Computed values

Within PET-MAD-S 1.6 (machine-learned potential), Ga5N4As in R3m is found to have a bulk modulus B of 146 GPa.
Within vdW-DF3-opt2, V₄HfSiN₂ in P6̄m2 is found to have a mean atomic volume of 12 A^3/atom.
Within WC, WC in Fm3̄m (remark: without LO-TO splitting) is found to have a maximum zone-center phonon frequency (no LO-TO splitting) of 413 cm⁻¹.
CoAg in P4/nmm (on the lattice of CoPt) was studied in PBEsol, where its magnetic moment per atom equals 0.8 Bohr magnetons per atom.
Within PBEsol, Ga2F3 in C2/m (at 16 GPa) is found to have a mean atomic volume of 11 A^3/atom.
Within PBEsol, RbNa₂Au₃BiSb in R3m is found to have a heat of formation of -0.4 eV/atom.
Within PBEsol, CuNiAl₁₂ in R3̄ is found to have a density of states within about 0.4 eV of the Fermi energy of 0.399 states/eV per atom.
Within PBEsol, LuCu₂Al₃ in P6/mmm is found to have a min. optical phonon freq. at Γ (imag. as negative) of 106.6 cm⁻¹.
Within PBEsol, Li₉NO₃ in Pm3̄m is found to have a me* of 0.46 m_0.
CaAu2Sn7 in I4/mmm (+2.25% uniaxial strain along [001]) was studied in r2SCAN (remark: doubtful), where its energy relative to the unstrained structure equals 1.515 meV/atom.
Within PBEsol+DMFT, Ca2CoNi3 in C2/m (+3.6% uniaxial strain along [010], other dimensions held) is found to have a computed energy gap of 0.0 eV.
Within r2SCAN, LaNi₇O₁₂ in Im3̄ is found to have a maximum local spin moment of 0.968 μB.
Y₂PdAu₃Ga₄ in P4̄m2 was studied in PBEsol, where its mean atomic volume equals 19 A^3/atom.
Within HSE06, La₃S₄ in R3̄m (remark: doubtful: it includes the strain energy of another functional's geometry) is found to have a heat of formation of -2.3 eV/atom. As measured, La3S4 (I-43d) has a formation enthalpy of -401 kcal/mol (298 K).
Within LAK, ZrPd8 in I4/mmm (at 8 GPa) is found to have a density of states within about 0.2 eV of the Fermi energy of 0.780 states/eV per atom.
C₅H₄N₂O₂ in P2₁/m (under 2 GPa pressure) was studied in r2SCAN+D3(BJ), where its mean atomic volume equals 9 A^3/atom. In the lab, C5H4N2O2 (P21/m) at ambient pressure shows a volume of 10.17 Å³/atom (293 K, diffraction).
BaYCu₂Pb₂ in P3̄m1 was studied in r2SCAN, where its unit cell dimension a equals 4.694 Å, its unit-cell edge length c equals 8.299 Å, its density equals 8.051 g cm⁻³ and its nearest-neighbor distance averaged over all atoms equals 2.934 Å.
Within BLYP, BaMnAs in P4/nmm (under 4.5 GPa pressure) (remark: doubtful: it relaxed to a cell whose proportions differ from the given one's by over 8%) is found to have a density of states within about 0.2 eV of the Fermi energy of 0.615 states/eV per atom, a spin polarization around the Fermi energy of -44.74 % and a maximum local spin moment of 2.154 μB.
Within PBEsol, AlB2-type CrB₂ is found to have a magnetic moment per atom of 0.2 Bohr magnetons per atom.
BeCd₅Te₆ in P3m1 ((112̄0) plane strained biaxially by +2.4%, remaining dimensions unchanged) was studied in PBEsol, where its orientationally averaged effective hole mass (harmonic average) equals 0.198 m_0, its energy relative to the unstrained structure equals 10.55 meV/atom and its average in-plane stress (tensile positive) equals 2.206 GPa.
MnFe₂CoNi in Fmm2 (+1% axial strain in the [010] direction) was studied in vdW-DF2, where its magnetic moment per atom equals 1.4 Bohr magnetons per atom.
ScInAlN₃ in P3m1 was studied in SevenNet-l3i5 (machine-learned potential), where its G_VRH equals 54.52 GPa, its aggregate Young's modulus Y (VRH) equals 145.7 GPa, its elastic constant C11 equals 237.5 GPa, its elastic constant C12 equals 116.7 GPa, its elastic constant C13 equals 110.0 GPa and its elastic constant C33 equals 194.0 GPa.
Within r2SCAN, In₂CdTe₂ in P2₁/m is found to have a heat of formation of -0.3 eV/atom.
ZrTi2Pt2NiGe3 in P1 (P1 order with 56% unlike pairs) was studied in PBEsol, where its vL (polycrystal) equals 5.241 km/s, its polycrystalline transverse sound velocity equals 2.755 km/s and its Debye temperature from elastic constants equals 356.2 K.
Within rVV10, C2N2Se3 in Pnma is found to have a heat of formation of 0.4 eV/atom.
RbAlP in C2/m (+0.8% axial strain in the [010] direction) was studied in HSE06, where its maximum distance from Rb to its first-shell neighbors equals 3.987 Å and its mean lateral strain ε_lat equals -0.183 %.
YNi₂B₂C in I4/mmm (+4.5% [001]/[100] shear strain) was studied in PBEsol, where its computed energy gap equals 0.0 eV. As measured, unstrained YNi2B2C (I4/mmm) has a band gap of 0 eV (a metal, no gap).
Within PBEsol, ZrTaCSn in P6₃mc is found to have a mean atomic volume of 16 A^3/atom.
Within SevenNet-0 (machine-learned potential), Y3BiO7 in Cmcm is found to have a heat of formation of -2.7 eV/atom.
Within r2SCAN, PtAlIn in P4/nmm is found to have a computed energy gap of 0.0 eV.
Within r2SCAN+D3(BJ), CuBiSb in I4mm is found to have a density of 9.283 g cm⁻³, a nearest-neighbor distance averaged over all atoms of 2.835 Å, a unit cell dimension a of 3.365 Å, a unit-cell edge length c of 12.46 Å and an average Bi-site bond length (13 nearest neighbors) of 3.382 Å.
Within PET-OMat-S (machine-learned potential), MgCu₂In₂S₅ in P1 (P1 ordered phase) is found to have a heat of formation of -0.6 eV/atom.